TiZr6Te2 in P-62m was studied in DFT-LDA, where its volume equals 21 Å³/atom. Al4AsPSb2 in Pm (at 1.5 GPa) was studied in CHGNet 0.3.0 (machine-learned potential), where its volume equals 25 Å³/atom. ordered MoS0.25Se1.75 in Pm (+1.5% (001) biaxial strain) was studied in GFN1-xTB (tight binding) (remark: doubtful: it relaxed to a cell whose proportions differ from the given one's by over 8%), where its volume equals 20 Å³/atom. InGa2As3 in P3m1 was studied in GFN1-xTB (tight binding), where its volume equals 25 Å³/atom. FeSe in Fm-3m was studied in rev-vdW-DF2 (remark: not the ground state), where its volume equals 16 Å³/atom. Experimentally, FeSe (P4/nmm) has a volume of 19.66 Å³/atom (295 K, diffraction). Within PET-MAD-S 1.6 (machine-learned potential), V4C3Si in P63/mmc is found to have a volume of 10 Å³/atom. Within DFT (PBEsol), NiFe3B2 in Cmcm (-2% (001) biaxial strain) is found to have a volume of 8 Å³/atom. BiSbTe3 in P2/m was studied in PBE+D3(BJ), where its volume equals 33 Å³/atom. Within PET-OMat-S (machine-learned potential), AgTe in F-43m is found to have a volume of 32 Å³/atom. As measured, AgTe (Pnma) has a volume of 25.74 Å³/atom (diffraction). TaGe in Fm-3m was studied in optB86b-vdW, where its volume equals 18 Å³/atom. SnO2 in P6422 was studied in PET-OMat-S (machine-learned potential), where its volume equals 23 Å³/atom. Measurements on SnO2 (P42/mnm) find a volume of 11.92 Å³/atom (diffraction). Hg2Zn5S6Se in R3m (-2.25% biaxial strain in the (0001) plane) was studied in MACE-MPA-0 (machine-learned potential), where its volume equals 22 Å³/atom. NbWCSi in R3m (+1.2% (0001) biaxial strain) was studied in DFT (PBE), where its volume equals 14 Å³/atom. ordered Ta0.25Nb0.75P in C2 (uniaxial strain ε = -0.5% along [100]) was studied in PET-OMat-S+D3(BJ) (machine-learned potential), where its volume equals 16 Å³/atom. VTaC2 in P-6m2 was studied in RPBE, where its volume equals 10 Å³/atom. Within CHGNet 0.3.0 (machine-learned potential), La2TiScO6 in P4/mmm is found to have a volume of 13 Å³/atom. Within DFT (PBEsol), Na4LiF5 in R-3m (-0.5% uniaxial strain along [0001]) is found to have a volume of 12 Å³/atom. Within MACE-MPA-0 (machine-learned potential), ordered Cd0.25Hg0.25Zn0.5Se in P3m1 is found to have a volume of 27 Å³/atom. Within DFT (PBE), NbO2 in I41/amd is found to have a volume of 12 Å³/atom. In the lab, NbO2 (I41/a) shows a volume of 11.59 Å³/atom (diffraction). Within PET-MAD-S 1.6 (machine-learned potential), Ag2S in Cmcm is found to have a volume of 20 Å³/atom. Experimentally, Ag2S (P21/c) has a volume of 18.93 Å³/atom (diffraction). 1T-SnSe2 in P-3m1 was studied in DFT-LDA, where its volume equals 25 Å³/atom. In the lab, SnSe2 (P-3m1) shows a volume of 25.74 Å³/atom (diffraction). Within DFT (PBEsol), ordered YAlGe0.5Si0.5 in Amm2 (at 8 gigapascals) is found to have a volume of 18 Å³/atom. Within MACE-MPA-0+D3(BJ) (machine-learned potential), ordered In1.5Ga0.5O3 in R3 is found to have a volume of 12 Å³/atom. Within DFT (PBEsol), InCu2ScO4 in P-3m1 (-3% (0001) biaxial strain) is found to have a volume of 12 Å³/atom.